First-principles data

We ran HSE06 on YPS [Pnma] and found that its computed direct band gap is 0.88 eV, its volumetric mass density is 4.26 g/cm³ and its energy above the lowest-energy combination of other phases is -37 meV per atom.
Measurements on Bi2O2(TeO3) (Aem2) find a band gap of 3.21 eV. We ran HSE06 on Bi2O2(TeO3) [C2] and found that its computed direct band gap is 3.11 eV and its computed fundamental gap including spin–orbit effects is 3.06 eV.